Formula & Symmetry & Case & Theory & Remark & Result & measured \\
\hline
Ba$_3$SrTi$_3$GeO$_{12}$ & P2$_1$, #4 & - & r²SCAN & - & net magnetization 0.0 μB per atom & - \\
NaMgHgBi & F-43m, #216 & - & PBEsol, Reuss's bound at 300 K & - & PBEsol Reuss bulk modulus K$_R$ at room temperature 34 GPa & - \\
T2 phase W$_5$SiB$_2$ & - & - & PBEsol, harmonic & - & PBEsol frequency of the lowest zone-center optical mode (imaginary given as negative) 101 cm-1; PBEsol wavenumber of the highest mode at q = 0 with no LO-TO correction 613 cm-1; lowest phonon frequency at cell-doubling q-points (PBEsol, negative if imaginary) 73 cm-1; GGA-PBEsol frequency of the leading phonon instability (negative, 0 if absent) 0 cm-1; maximum phonon frequency (PBEsol) 613 cm-1; ⟨ω$_{ph}$⟩ from PBEsol 272 cm-1 & - \\
NaGdNiH$_6$ & F-43m, #216 & - & r²SCAN & - & mass density 5.00 g/cm^3; decomposition energy (negative if stable) 44 meV atom⁻¹; cohesive energy E$_c$ 3.03 eV atom⁻¹; DOS at E$_F$ 0.03 per eV per atom & - \\
Ga$_2$PHSe & P-3m1, #164 & - & rev-vdW-DF2 & - & atomic volume 21 Å³ per atom & - \\
joséite-B (Bi$_4$Te$_2$S) & - & - & optB86b-vdW & - & net magnetization 0.0 μB per atom & - \\
AsPO$_4$ & P1, #1 & - & HSE & - & calculated E$_g$ (direct) 5.79 eV; mass density 3.41 g/cm^3 & - \\
RbGeI$_3$ & Cc, #9 & - & r²SCAN+rVV10, for one domain at 0 K & - & magnitude of d$_{33}$ along [001] 28.7 pC/N & - \\
PbClF & Pnma, #62 & - & HSE & - & calculated band gap E$_g$ 4.8 eV & PbClF (P4/nmm): optical gap 4.59 eV (single crystal, transmission edge) \\
Ba$_3$TaAs$_3$O & Pnma, #62 & - & r²SCAN+rVV10 & - & heat of formation -1.7 eV atom⁻¹ & - \\
HgWO$_4$ & C2/c, #15 & - & r²SCAN with independent particles and HSE06's gap, where absorption reaches 1 per μm & by direct transitions alone, 0.40 eV above the indirect gap & absorption onset (α = 1 μm⁻¹) 4.14 eV & - \\
K3Au3P2 & R-3m & temperature: 600, doping: 19 & GGA-PBEsol & - & electron conductivity effective mass at 600 K and a carrier concentration of 10¹⁹ cm⁻³ 0.37 mₑ; electron Fermi-surface complexity factor (carrier density 10¹⁹ cm⁻³, T = 600 K) 6.8; n-type PF_max (best axis, 600 K, τ = 10 fs) 63.9 μW/(cm K²); hole conductivity effective mass at 600 K and a carrier concentration of 10¹⁹ cm⁻³ 0.87 mₑ; hole Fermi-surface complexity factor (carrier density 10¹⁹ cm⁻³, T = 600 K) 5.6; doping-optimized p-type power factor along the most favorable axis at 600 K for a 10 fs scattering time 55.0 μW/(cm K²) & - \\
BaSr(TeO3)2 & P1 & - & r²SCAN & - & mass density 5.15 g/cm^3; decomposition energy (negative if stable) 55 meV atom⁻¹; cohesive energy E$_c$ 4.59 eV atom⁻¹ & - \\
LiZnIn & Pnma & - & r²SCAN, from the optical spectrum & - & free-carrier plasma energy 5.60 eV & - \\
La$_2$SiI & R-3m, #166 & - & r²SCAN & - & mass density 5.37 g/cm^3; cohesive energy E$_c$ 4.64 eV atom⁻¹; DOS at E$_F$ 0.495 per eV per atom & - \\
CsSnSb & P6$_3$mc, #186 & - & r²SCAN+rVV10 & - & heat of formation -0.5 eV atom⁻¹ & - \\
GePH & P3m1, #156 & - & HSE06 with spin-orbit coupling where it matters & - & electron effective mass 0.29 mₑ & - \\
Ag2Mo2O7 & P21 & - & r²SCAN+rVV10 & - & atomic volume 13 Å³ per atom & Ag2Mo2O7 (P-1): volume 13.36 Å³/atom (diffraction) \\
Pt$_3$Al$_5$Si & P3m1, #156 & - & r²SCAN & - & photon-energy span of the hyperbolic band 0.00 eV; chroma √(a*² + b*²) 39; L* value 91; a* value -8; yellowness (b*) 39; lowest plasma energy E$_p$ over electric-field directions 5.29 eV & - \\
ZrNI & P2$_1$/c, #14 & temperature: 300 & r²SCAN+rVV10 & - & maximum over directions of the lattice thermal conductivity (LTC) at room temperature using r²SCAN with a dispersion correction 9.6 W/m·K; lattice thermal conductivity along the least conductive direction at room temperature (BTE, r2SCAN) 0.56 W/m·K; lattice thermal conductivity anisotropy κ$_{max}$/κ$_{min}$ at room temperature (dispersion-corrected r2SCAN) 17.1; r2SCAN-BTE orientationally averaged lattice thermal conductivity at room temperature in the isotopically pure limit 5.92 W/m·K; mean fractional phonon linewidth ⟨Γ/ω⟩ at room temperature from vdW-corrected r²SCAN 1.6 %; ratio of coherence conductivity κ$_c$ to total lattice thermal conductivity κ$_L$ at room temperature (BTE with the r2SCAN functional) 3 % & - \\
Lu$_2$RhIr & Fm-3m, #225 & - & GGA-PBEsol & - & minimum eigenvalue of the electron-phonon resistivity tensor ρ$_e$-ph at room temperature 4.81 uOhm cm; resistivity anisotropy ρ$_{max}$/ρ$_{min}$ 1.00; Ziman resistivity ρ$_e$-ph at T = 77 K 0.93 uOhm cm; relative temperature coefficient of the electron-phonon resistivity, d(ln ρ)/dT, at room temperature 0.35 % per K; Drude relaxation time at room temperature 61.6 fs; ħω_p (PBEsol) 4.06 eV & - \\
KBi2ScO6 & R3 & - & r²SCAN, of the electrons alone, at long wavelengths & - & refractive index n 2.236; linear birefringence 0.224 & - \\
NaLaSn$_2$Se$_4$ & Fmm2, #42 & - & r²SCAN & - & atomic volume 28 Å³ per atom & - \\
Li$_4$CaN$_3$H$_3$ & Imm2, #44 & - & r²SCAN & - & atomic volume 10 Å³ per atom & - \\